Simulation summary

Formula & Symmetry & Case & Theory & Remark & Result & experimental value \\
\hline
VCo$_{3}$Se$_{4}$ (vanadium cobalt selenide) & P$\bar{4}$3m & - & HSE & - & lowest optical phonon at the zone centre (negative if imaginary) -83.70 cm⁻¹ & - \\
Sr2AgGa3 & P-6m2 & - & HSE & doubtful: it includes the strain energy of another functional's geometry & formation energy -0.4 eV/atom & - \\
Ni2AuAg & Fm-3m & on the lattice of Ni2AuSn & r²SCAN & - & density of states within about 0.2 eV of the Fermi level 1.178 states/eV per atom; mean Fermi velocity 2.410 10⁵ m/s; spin polarisation near the Fermi level -70.63 %; largest spin moment on one atom 0.469 μB & - \\
Cd3 S1 Te2 & Imm2 & under biaxial strain of -3% in the (001) plane & AM05 & - & energy relative to the unstrained cell 7.632 meV/atom; mean in-plane stress, positive in tension -1.372 GPa & - \\
Ba$_{2}$MoZnN (barium molybdenum zinc nitride) & P4/mmm & - & PBEsol+SOC & - & net magnetic moment 0.3 μB/atom & - \\
pyrochlore Lu$_{2}$V$_{2}$O$_{7}$ & - & -2.4% uniaxial deformation along [110] & r2SCAN+D3(BJ) & - & density of states within about 0.4 eV of the Fermi level 0.207 states/eV per atom; spin polarisation near the Fermi level 99.95 %; largest spin moment on one atom 0.879 μB; energy relative to the unstrained cell 5.225 meV/atom; uniaxial stress, positive in tension -6.506 GPa & unstrained Lu2V2O7 (Fd-3m): ordered moment = 0.95 μB (powder, for V, 5 K, SQUID saturation moment per V) \\
SC16 AlAs & - & - & GAM & - & volume 22 Å³/atom & AlAs (F-43m): volume = 22.67 Å³/atom (diffraction) \\
Cu1 In1 Si1 Te4 & I$\bar{4}$ & - & B3LYP & - & volume 34 Å³/atom & - \\
Ir$_{2}$Co$_{5}$NiGe$_{4}$ (iridium cobalt nickel germanide) & Fmm2 & - & MGGAC & - & net magnetic moment 0.6 μB/atom & - \\
Ca3PBr3 & Pm-3m & constrained to the Ca3AsBr3 lattice & TASK & - & calculated smallest direct gap 2.901 eV & - \\
IrSn$_{2}$ intermetallic & P4$_{2}$/mnm & - & PET-OMat-S (machine-learned potential) & - & volume 25 Å³/atom & IrSn2 (Fm-3m): volume = 21.22 Å³/atom (diffraction) \\
TaNb6Au & Pm-3 & - & GGA-PBEsol & - & bulk modulus 195 GPa & - \\